Simulation summary

Experiment gives BAs (zinc blende, F-43m) at ambient pressure a highest zone-centre phonon of 698 cm⁻¹ (single crystal, 294 K, Raman spectroscopy).
Q: What does r²SCAN give for wurtzite BAs in P6$_3$mc, #186 (under 12 GPa pressure) (remark: without LO-TO splitting)?
A: The maximum zone-center phonon frequency (no LO-TO splitting) is 774 cm⁻¹.

Q: What does r²SCAN give for Zn$_3$HgW$_2$O$_8$ in P1, #1 (remark: without LO-TO splitting)?
A: The maximum zone-center phonon frequency (no LO-TO splitting) is 907 cm⁻¹.